DFT results

formula, space group, system, method, remark, result, experiment
cubic Ba2CrNbO6, "Fm-3m, No. 225", "under uniaxial strain of +1.6% in the [111] direction, other dimensions fixed", DFT-PBEsol, not the ground state, "largest spin moment on one atom 2.643 μB; magnetocrystalline anisotropy (positive for an easy axis) -0.002 meV/atom; magnetocrystalline anisotropy per volume (positive for an easy axis) -0.030 MJ/m³; orbital moment of the most magnetic element -0.037 μB; energy relative to the unstrained cell 2.810 meV/atom; uniaxial stress, positive in tension 4.829 GPa", -
WVSi3C5, P3m1, -, PBEsol+DMFT, -, computed band gap 0.00 eV, -
Sn3SSe5, Cm, -, DFT (LDA), -, volume 24.0 Å³ per atom, -
orthorhombic Mo2IrAg2Pt3, "Pmm2, No. 25", -, r2SCAN+rVV10+SOC, -, density of states within about 0.2 eV of the Fermi level 0.876 states/eV per atom, -
hexagonal MoSe2, "P-6m2, No. 187", pressurized to 2 GPa, AK13, -, onset of strong absorption (10 per μm) 1.639 eV; reflectance at 589 nm 43.36 %; refractive index at 589 nm 4.722; extinction coefficient at 589 nm 0.781; refractive index at 193 nm 1.109; extinction coefficient at 193 nm 1.974, "MoSe2 (2H, P63/mmc) at ambient pressure: refractive index 3.26 (at 400 nm, Kramers-Kronig reflectivity)"
tetragonal ScIrPdB2, "I-4m2, No. 119", -, DFT-HSE06, -, elastic constant C33 392.2 GPa; elastic constant C44 131.7 GPa; Poisson's ratio (Hill average) 0.256; longitudinal speed of sound in a polycrystal 6.462 km/s; transverse speed of sound in a polycrystal 3.700 km/s; elastic Debye temperature 532.7 K, -
tetragonal Nb5Mo3, "P4/mmm, No. 123", -2.4% uniaxial deformation along [001], DFT-PBEsol, -, "density of states within about 0.2 eV of the Fermi level 0.773 states/eV per atom; energy relative to the unstrained cell 9.482 meV/atom; uniaxial stress, positive in tension -7.554 GPa", -
monoclinic MgCd3Hf4N8, "C2, No. 5", -, MACE-MPA-0 (machine-learned potential), without LO-TO splitting, highest zone-center phonon 682 cm⁻¹, -
CuSe, C2/m, -, DFT-PBEsol, -, volume 17.0 Å³ per atom, CuSe (P63/mmc): volume 19.31 Å³/atom (diffraction)
trigonal KCrOsO6, "P312, No. 149", -, DFT-PBEsol, doubtful, reflectance at 589 nm 18.32 %; refractive index at 589 nm 2.406; extinction coefficient at 589 nm 0.427; refractive index at 193 nm 1.595; extinction coefficient at 193 nm 0.725, -
monoclinic BaTa2Se2S4, "Cm, No. 8", pressurized to 2 GPa, evGW0@r2SCAN, -, computed smallest direct gap 2.088 eV, -
Ni3In2Se2 shandite, -, +1% uniaxial deformation along [1-100], PET-OMAD-S (machine-learned potential), -, volume 16.6 Å³ per atom, -
CdLa2MnO6, R-3, -, DFT-HSE06, -, lattice constant a 5.765 Å; lattice constant c 13.40 Å; density 6.990 g/cm³; mean distance to the nearest neighbour 2.027 Å, -
orthorhombic HfGeW2Si2, "Amm2, No. 38", -, MACE-MPA-0 (machine-learned potential), -, lowest optical phonon at the zone centre (negative if imaginary) -98.16 cm⁻¹, -
trigonal Ga2BNAs2, "P3m1, No. 156", -, DFT-PBEsol, -, formation energy -0.06 eV per atom, -
monoclinic BF2, "P2_1/c, No. 14", -, rev-vdW-DF2, -, onset of strong absorption (10 per μm) 5.133 eV; reflectance at 589 nm 3.236 %; refractive index at 589 nm 1.439; extinction coefficient at 589 nm 0.000; refractive index at 193 nm 1.464; extinction coefficient at 193 nm 0.000, -